Computed values

Task: estimate the PET-MAD-S 1.6 (machine-learned potential) result for TaVCSn [Pmm2] (remark: without LO-TO splitting).
Answer: top zone-centre optical mode 699 1/cm

Q: What does DFT-PBEsol give for Al3As2Sb [Imm2, No. 44] (remark: without LO-TO splitting)?
A: The top zone-centre optical mode is 350 1/cm.

Q: What does SevenNet-l3i5 (machine-learned potential) give for HfMo3O8 [Immm] (remark: without LO-TO splitting)?
A: The top zone-centre optical mode is 756 1/cm.

Q: What does PET-MAD-S 1.6+D3(BJ) (machine-learned potential) give for Cs4BiTaH12 [P-3m1, No. 164] (remark: without LO-TO splitting)?
A: The top zone-centre optical mode is 1740 1/cm.

Q: What does DFT-PBEsol give for TiSiO4 [Cmmm] (remark: without LO-TO splitting)?
A: The top zone-centre optical mode is 851 1/cm.

Task: estimate the DFT-PBE result for a sheet of MoS2 (-0.8% biaxial strain in its plane) (remark: without LO-TO splitting).
Answer: top zone-centre optical mode 466 1/cm

Q: What does SevenNet-0 (machine-learned potential) give for K2Ge2Si2O7 [P-3m1, No. 164] (remark: without LO-TO splitting)?
A: The top zone-centre optical mode is 1018 1/cm.

Q: What does DFT (LDA) give for Si2N2O [Cmc21] (-1.2% uniaxial strain along [100]) (remark: without LO-TO splitting)?
A: The top zone-centre optical mode is 1094 1/cm.

Task: estimate the revPBE+D3(BJ) result for anatase-type tin dioxide (remark: without LO-TO splitting).
Answer: top zone-centre optical mode 715 1/cm
Experiment gives SnO2 (P42/mnm) a highest zone-centre phonon of 781 cm⁻¹ (Raman).

Q: What does DFT-PBE give for Cs2MoNaF6 [Fm-3m, No. 225] ((111) in-plane biaxial strain of +1.2%) (remark: without LO-TO splitting)?
A: The top zone-centre optical mode is 476 1/cm.

Task: estimate the MACE-MPA-0 (machine-learned potential) result for an isolated sheet of BiSbSe2Te (+1% in-plane biaxial strain) (remark: without LO-TO splitting).
Answer: top zone-centre optical mode 192 1/cm

Q: What does DFT-r2SCAN give for CuGaS2 [P4/mmm] (remark: without LO-TO splitting)?
A: The top zone-centre optical mode is 318 1/cm.
As measured, CuGaS2 (chalcopyrite, I-42d) has a highest zone-centre phonon of 372 cm⁻¹ (Raman spectroscopy).

Task: estimate the optB88-vdW result for In2NP [P3m1, No. 156] (remark: without LO-TO splitting).
Answer: top zone-centre optical mode 464 1/cm

Task: estimate the SevenNet-l3i5 (machine-learned potential) result for Li2SrTa2O7 [I4/mmm] (remark: without LO-TO splitting).
Answer: top zone-centre optical mode 763 1/cm

Q: What does PET-MAD-S 1.6 (machine-learned potential) give for InZnAlO4 [R3m] (remark: without LO-TO splitting)?
A: The top zone-centre optical mode is 775 1/cm.

Task: estimate the DFT-PBE result for PbFCl-type SrFCl (remark: without LO-TO splitting).
Answer: top zone-centre optical mode 296 1/cm

Q: What does DFT-r2SCAN give for orthorhombic dicalcium silicide (strained +3.6% in shear between [100] and [010]) (remark: without LO-TO splitting)?
A: The top zone-centre optical mode is 271 1/cm.

Q: What does DFT-PBE give for Ni3Ag [Cmmm, No. 65] (remark: without LO-TO splitting)?
A: The top zone-centre optical mode is 301 1/cm.

Task: estimate the WC result for rock-salt SrS [Fm-3m] (remark: without LO-TO splitting).
Answer: top zone-centre optical mode 193 1/cm
Measurements on SrS (Fm-3m) find a zone-centre TO phonon of 194 cm⁻¹ (NaCl type).

Q: What does DFT-r2SCAN give for silver(II) oxide [P42/mmc, No. 131] ((001) in-plane biaxial strain of -0.75%) (remark: without LO-TO splitting)?
A: The top zone-centre optical mode is 472 1/cm.

Q: What does DFT-PBEsol give for chalcopyrite copper gallium diselenide [I-42d, No. 122] (-1% strain applied along the [001] axis) (remark: without LO-TO splitting)?
A: The top zone-centre optical mode is 244 1/cm.
Experimentally, unstrained CuGaSe2 (I-42d) has a highest zone-centre phonon of 257 cm⁻¹ (polarised infrared reflectivity).

Task: estimate the EAM (force field) result for α-cobalt [P63/mmc, No. 194] (remark: without LO-TO splitting).
Answer: top zone-centre optical mode 360 1/cm

Q: What does MEAM (force field) give for L12 Fe3Pt [Pm-3m, No. 221] (P = 9 GPa) (remark: without LO-TO splitting)?
A: The top zone-centre optical mode is 255 1/cm.

Task: estimate the PET-MAD-S 1.6 (machine-learned potential) result for VWSi4 [C2/m, No. 12] (remark: without LO-TO splitting).
Answer: top zone-centre optical mode 452 1/cm

Q: What does DFT-PBEsol give for quartz-type germanium dioxide ((0001) in-plane biaxial strain of +1%) (remark: without LO-TO splitting)?
A: The top zone-centre optical mode is 904 1/cm.
As measured, unstrained GeO2 (P3121) has a highest zone-centre phonon of 960 cm⁻¹ (Raman).

Q: What does DFT-PBEsol give for an isolated sheet of carbon (remark: without LO-TO splitting)?
A: The top zone-centre optical mode is 1582 1/cm.

Task: estimate the SevenNet-0 (machine-learned potential) result for KSbO2 [R-3m, No. 166] (remark: without LO-TO splitting).
Answer: top zone-centre optical mode 385 1/cm

Q: What does DFT-PBEsol give for SiSn [Pmma, No. 51] ((100) in-plane biaxial strain of -3.6%) (remark: without LO-TO splitting)?
A: The top zone-centre optical mode is 403 1/cm.

Task: estimate the GFN1-xTB (tight binding) result for Ga3Al2As4Bi [R3m, No. 160] (remark: without LO-TO splitting).
Answer: top zone-centre optical mode 314 1/cm

Task: estimate the DFT-PBE result for rock-salt lanthanum monotelluride (remark: without LO-TO splitting).
Answer: top zone-centre optical mode 146 1/cm

Q: What does PET-MAD-S 1.6 (machine-learned potential) give for Ge5Si3 [P3m1] (at 2 GPa) (remark: without LO-TO splitting)?
A: The top zone-centre optical mode is 489 1/cm.

Q: What does SevenNet-0 (machine-learned potential) give for Pb2HfSnO6 [P4/m, No. 83] (remark: without LO-TO splitting)?
A: The top zone-centre optical mode is 719 1/cm.